Simulation summary

Compound & lab value & Functional & Calculated bandgap [eV] \\
\hline
fluorite CdF$_{2}$ & band gap 7.8 eV (an indirect gap, at an unstated temperature) & r2SCANh & 4.9 \\